First-principles data

We ran SevenNet-l3i5 (machine-learned potential) on cubic CsI and found that its atomic volume is 51 Å³ per atom. As measured, it has a volume of 47.62 Å³/atom (diffraction).
We ran DFT-LDA on Si8Ge7C (space group F-43m) and found that its atomic volume is 19 Å³ per atom.